First-principles data

formula  symmetry  case  theory  calculated smallest direct gap [eV]  observed
Fr3HBr2  P-3m1  on the lattice of Fr3HCl2  r2SCAN+SOC  3.432  -
GeO2  P6322  -  hybrid DFT (HSE06)  5.366  GeO2 (rutile, P42/mnm): band gap 4.6 eV (single crystal, spectroscopic ellipsometry)